Calculated properties

At the vdW-DF-cx level, CoPt3 (space group Pm-3m) (+1% biaxial strain in the (110) plane) shows a total magnetic moment per atom of 0.69 μ_B/atom. As measured, unstrained Co0.25Pt0.75 (Pm-3m) has a saturation moment per atom of 0.7 μB. According to HSE06, HfMnAu6 (space group C2/m) (+3.6% uniaxial strain along [010]) has a total magnetic moment per atom of 0.58 μ_B/atom. According to HSE06, SnB2VO6 (space group R-3) (-2.4% uniaxial strain along [0001], other dimensions held) has a total magnetic moment per atom of 0.10 μ_B/atom. According to PBEsol+SOC, Al5CoPt4 (space group P4/mmm, tetragonal) (shear strain of +4.5% between the [001] and [100] directions) has a total magnetic moment per atom of 0.06 μ_B/atom.